Simulation summary

Calculations on triclinic YSiAs2F13 in P1, #1 with HSE yield a calculated minimum direct band gap of 7.07 eV.

Calculations on rhombohedral Ba2BiInO6 in R-3, #148 with G0W0 from r2SCAN, before the exciton yield a calculated Eg (G0W0, no excitonic correction) of 1.48 eV.

Calculations on LiYCu2P2 in P-3m1 with r²SCAN yield a volumetric mass density of 5.27 g/cm³, a decomposition energy ΔEd (compound minus competing phases) of -29 meV atom⁻¹, an atomization energy per atom of 4.29 eV per atom and an electronic DOS g(EF) of 0.05 per eV per atom.

With r2SCAN+rVV10, we obtain for HfNBr in Pmmn a total magnetic moment per atom of 0.00 μ_B/atom.

With r²SCAN, we obtain for orthorhombic Lu2S3 in Pnma, #62 a volumetric mass density of 7.29 g/cm³, a decomposition energy ΔEd (compound minus competing phases) of 56 meV atom⁻¹ and an atomization energy per atom of 5.77 eV per atom. Experimentally, Lu2S3 (corundum, R-3c) has a density of 6.25 g/cm³ (X-ray density, X-ray diffraction).

With RPBE, we obtain for trigonal Co2PtCu(0001) in P-3m1, #164 a C adsorption energy (RPBE) of 3.47 eV, a ΔE_CH3* (RPBE) of 0.88 eV and a RPBE adsorption energy of C relative to that of CH3 of 2.59 eV.

With r²SCAN, we obtain for zircon-type HoPO4 a V/N of 11.8 Å³ per atom. Measurements on it find a volume of 11.86 Å³/atom (diffraction).

With PBEsol, we obtain for BN: monolayer hexagonal BN with 2 C and 2 O added, structure 988e23 a ΔE vs. initial structure of -0.02 eV.